Computed values

compound; symmetry; system; experiment; theory; theoretical smallest direct gap [eV]
MgZn2O3; No. 71; -; MgZn2O3 (alloy, P63mc): band gap 3.99 eV (film, optical transmission); hybrid DFT (HSE06); 4.139
AlBN2; No. 26; pressure: 4 GPa; -; M05; 7.153